DFT results

compound, space group, case, method, result, expt.
ZnBaO2, Cmcm, -1% biaxial strain parallel to (001), WC, volume 15.1 A^3/atom, unstrained ZnBaO2 (P3121): volume = 16.84 Å³/atom (diffraction)
AsNO, Cc, -, HSE, calculated band gap 4.11 eV, -